1. Na4MgMoN4 (I222, #23): HSE06 hybrid DFT calculated band gap 3.0 eV
2. CaY2Te4 (R-3m, #166): DD-RSH-CAM with spin-orbit coupling calculated band gap 1.7 eV
3. half-Heusler NbIrGe: HSE06 hybrid DFT volume 18 Å^3/atom [experiment: NbIrGe (Pnma): volume = 15.52 Å³/atom (diffraction)]
4. (20-1) Tl(OH)F2·H2O surface (Cm, #8): r²SCAN+rVV10 (remark: may be polar) surface energy per unit area 0.6 J/m²
5. Y2Mo3N6 (P63/mcm, #193): r2SCAN meta-GGA shear modulus μ 151 GPa, elastic modulus 376 GPa
6. ZrNb2C3 (C2/m, #12), dilute-limit Cu incorporation: r2SCAN meta-GGA solution energy of Cu 2.69 eV, solution energy of Cu at the solubility limit 2.69 eV, Cu solute misfit volume ΔV 8.8 Å3, ΔH_sol(saturation) − ΔH_sol(elemental reference) 0.00 eV
7. YAlHf2O7 (Cmcm, #63), O self-interstitial (O_{i}): the study of a defect (r²SCAN, against HSE06's band edges) defect formation energy (DFE) with E_F at the center of the band gap, under defect-favoring growth conditions 2.35 eV, formation energy of the interstitial with the Fermi level at midgap, referenced to the pure element 1.25 eV
8. Sr2AgGe3(PO4)6 (P1, #1): r²SCANh (remark: the magnetic order is undecided) largest site-resolved magnetic moment 0.48 μB, magnetisation μ_0M 0.00 T, energy advantage of parallel spin alignment over the best alternative arrangement -1 meV per magnetic atom
9. BaTm2Se4 (Pnma, #62): G₀W₀@r²SCAN, before the exciton (remark: 4f levels left out) calculated QP gap E_g (G₀W₀, no e–h interaction) 2.76 eV
10. AgBi8Sc7(BO3)16 (P-1, #2): G0W0 with spin-orbit coupling calculated band gap 2.6 eV
11. BaTaO3 (P63/mmc): r2SCAN meta-GGA E_f -3.1 eV/atom
12. WRu (C2/m): r2SCAN meta-GGA E_f 0.1 eV/atom
13. LiTaWO6 (R3, #146): r2SCAN meta-GGA net magnetization 0.0 μB per atom
14. VSbO5 (P21/c, #14): r²SCAN+U+rVV10 E_f -1.9 eV/atom
15. Sr3WO6 (P21/c, #14): r2SCAN meta-GGA E_f -3.0 eV/atom
16. Zn7CoSe8 (F-43m, #216): HSE06 hybrid DFT calculated SOC-corrected band gap 2.58 eV
17. ordered Cs1.875Li0.125PdI2Cl4 (Cm, #8): HSEsol E_f -1.2 eV/atom
18. Mg2RhSb (F-43m, #216): r2SCAN meta-GGA net magnetization 0.0 μB per atom
19. Nb3Ni (Pm-3n, #223): r2SCAN meta-GGA net magnetization 0.0 μB per atom
20. Na2HgTe (Fm-3m), (331) surface: r²SCAN+rVV10 surface energy per unit area 0.4 J/m²
21. Sc2GeSe4 (Fd-3m, #227): r²SCAN+rVV10 E_f -1.4 eV/atom
22. Ag8V7PoF48 (C2/m): r2SCAN meta-GGA volume 15 Å^3/atom
23. Co2Zn2B (C2/m, #12): DFT-LDA (remark: the magnetic order is undecided) largest site-resolved magnetic moment 0.52 μB, magnetisation μ_0M 0.19 T, absolute spin polarisation at the Fermi level 24 %, energy advantage of parallel spin alignment over the best alternative arrangement 0.0 meV per magnetic atom
24. TeClF5 (P1), (-122) surface: r²SCAN+rVV10 surface energy per unit area 0.1 J/m²
25. (100) Rb2HfO3 surface (Cmcm, #63): r2SCAN meta-GGA surface energy per unit area 0.5 J/m²
26. Nb5Si3 (I4/mcm, #140), interstitial O atom (O_{i}): r2SCAN meta-GGA binding energy (BE) of one additional O atom 2.72 eV, relaxation volume of one O interstitial 6.5 Å3, total magnetic moment of the cell with one extra O atom relative to the pristine cell 0.00 μB
27. (110) NiPtSi2 surface (Pmc21, #26), spin polarization neglected: r2SCAN meta-GGA work function Φ 4.9 eV
28. Ba2ZrNbO6 (P-6m2, #187), neutral Zr-site vacancy (VZr), in the zirconium-rich limit: r2SCAN meta-GGA E_form 3.3 eV
29. (001) Ti10O19 surface (C2/m, #12): r2SCAN meta-GGA surface energy per unit area 0.7 J/m²
30. Mg15Ni16CrO32 (I4/mmm): r²SCAN+U (remark: the magnetic order is undecided) net magnetization 0.1 μB per atom
31. Sr19SiO20 (P21): r2SCAN meta-GGA calculated band gap 1.6 eV
32. ordered Cs0.125K0.875Si (Pa-3, #205), spin polarization neglected: r²SCAN+rVV10 crystal density 1.96 g/cc, cohesive energy (E_coh) 2.97 eV/atom